[r2SCAN+U] MgMn2MoO6 (space group R3, no. 146): mean atomic volume = 11.1 Å³/atom
[DFT-r2SCAN] MnPd2Zn3 (space group Pmmm): mean atomic volume = 14.1 Å³/atom
[r2SCAN+U] Li2V(PO4)F2 (space group P21/c): mean atomic volume = 11.0 Å³/atom
[DFT-r2SCAN] Mn2Co4Ga (space group Pmmn, no. 59): mean atomic volume = 11.5 Å³/atom
[r2SCAN+rVV10] Sc2ZrO5 (space group P2_1/c, no. 14), spin-unpolarized: mean atomic volume = 11.9 Å³/atom
[DFT-r2SCAN] FeTiN2 (space group R-3m, no. 166), spin-unpolarized: mean atomic volume = 8.6 Å³/atom
[DFT-r2SCAN] K3Ca2Ni4Fe2O16 (space group P-3m1): mean atomic volume = 13.3 Å³/atom
[r2SCAN+rVV10] Ni4AlPSe4 (space group P3m1, no. 156): mean atomic volume = 17.5 Å³/atom
[DFT-r2SCAN] ScGa2N3 (space group R3m, no. 160), spin-unpolarized: mean atomic volume = 11.6 Å³/atom
[DFT-r2SCAN] W3Ge (space group Pm-3n, no. 223), spin-unpolarized: mean atomic volume = 15.3 Å³/atom
[DFT-HSE06] Cs4Sn2Ge7 (space group Fmm2): mean atomic volume = 39.4 Å³/atom
[r2SCAN+rVV10] K3LaBi2Se6 (space group C2/m, no. 12): mean atomic volume = 30.6 Å³/atom
[r2SCAN+U+rVV10] VN2O7 (space group C2/m): mean atomic volume = 12.5 Å³/atom
[r2SCAN+rVV10] Ruddlesden-Popper Ba3Zr2S7 (space group P4_2/mnm, no. 136): mean atomic volume = 26.6 Å³/atom [measured: volume = 26.32 Å³/atom (153 K, diffraction)]
[r2SCAN+rVV10] ZnFeAuSe3 (space group Pmn2_1, no. 31): mean atomic volume = 22.5 Å³/atom
[DFT-r2SCAN] TbTiVN4 (space group P2_1/c, no. 14): mean atomic volume = 12.9 Å³/atom
[DFT-r2SCAN] Y2Hf2O7 pyrochlore: mean atomic volume = 13.0 Å³/atom
[r2SCAN+rVV10] YCrNbO7 (space group P2_1/c, no. 14): mean atomic volume = 13.0 Å³/atom
[r2SCAN+rVV10] LiAl2SbO6 (space group Pmn2_1, no. 31), spin-unpolarized: mean atomic volume = 9.6 Å³/atom
[r2SCAN+rVV10] CoSiTe4 (space group P2_1, no. 4): mean atomic volume = 26.4 Å³/atom
[DFT-r2SCAN] W3Ge2 (space group P4/mbm, no. 127): mean atomic volume = 15.3 Å³/atom
[DFT-r2SCAN] BeV3N4 (space group P6_3mc, no. 186): mean atomic volume = 8.3 Å³/atom
[r2SCAN+U] MnTiO3 (space group R3c, no. 161): mean atomic volume = 10.8 Å³/atom [measured: MnTiO3 (R-3): volume = 10.89 Å³/atom (diffraction)]
[r2SCAN+rVV10] ScNbOSe3 (space group P-1, no. 2): mean atomic volume = 20.5 Å³/atom